DFT results

When cubic SrAg5 (F-43m, #216) is calculated with mBEEF, the volume is 21.2 Å³ per atom. Measurements on SrAg5 (P6/mmm) find a volume of 21.29 Å³/atom (diffraction).

When chalcopyrite ZnSiSb2 (+1% (100) biaxial strain, out-of-plane dimension fixed) is calculated with DD-RSH-CAM, the calculated band gap is 1.03 eV.

We ran PET-MAD-S 1.6 (machine-learned potential) on Y3Au2Si (P4/mmm) (remark: without LO-TO splitting) and found that its highest-frequency Γ mode without LO–TO splitting is 247 cm^-1.

We ran DFT-r2SCAN on orthorhombic strontium peroxide (SrO2) (Immm, #71) and found that its volume is 15.3 Å³ per atom. As measured, SrO2 (I4/mmm) has a volume of 13.76 Å³/atom (diffraction).

When TaWMo2S8 (P3m1) (+1.5% biaxial strain in the (0001) plane) is calculated with HISS, the electronic density of states near the Fermi level (within about 0.4 eV) is 0.150 states/eV per atom.

When tetragonal Rb2NaLiTe2 (P-4m2, #115) is calculated with GW (G₀W₀@HSE06), the calculated band gap is 3.94 eV.

We ran DFT-HSE06 on Nb3Mo3RuRh (Pmm2) and found that its electronic density of states near the Fermi level (within about 0.2 eV) is 0.759 states/eV per atom.

We ran WC on monoclinic barium metaplumbate (BaPbO3) (C2/m, #12) (remark: doubtful: it includes the strain energy of another functional's geometry) and found that its formation energy per atom is -1.69 eV atom⁻¹.

We ran EV93 on L12 FeCu3 (remark: not the ground state) and found that its calculated band gap is 0.00 eV.

We ran DFT-HSE06 on cubic Rh7Co (Fm-3m, #225) (remark: not the ground state) and found that its electronic density of states near the Fermi level (within about 0.2 eV) is 0.675 states/eV per atom, its near-EF spin polarization is 4.83 %, its arithmetic mean of the Voigt and Reuss shear moduli is 153.1 GPa, its VRH Young's modulus is 384.5 GPa, its single-crystal elastic constant C11 is 410.7 GPa and its single-crystal elastic constant C12 is 188.2 GPa.

When Mo3WO12 (P1) is calculated with DFT-PBEsol (remark: without LO-TO splitting), the highest-frequency Γ mode without LO–TO splitting is 1029 cm^-1.

When B2 ruthenium aluminide (Pm-3m, #221) is calculated with DFT-r2SCAN, the electron-phonon coupling strength λ is 0.382 and the 300 K electron mean free path is 8.887 nm.

We ran SOGGA on trigonal Tl2ZrF6 (P-3m1, #164) and found that its volume is 17.0 Å³ per atom.

We ran TM on tetragonal Hf2TiSiO8 (I-4m2, #119) (pressure: 3 GPa) and found that its volume is 11.3 Å³ per atom.

We ran DFT (LDA) on PCl3 (P63) (at 1 GPa) and found that its volume is 23.7 Å³ per atom.

When K2NiF4-type dicalcium silicate (I4/mmm, #139) (+3% (100) biaxial strain, out-of-plane dimension fixed) is calculated with SOGGA, the strain energy is 20.67 meV per atom and the mean in-plane stress (negative in compression) is 10.10 GPa.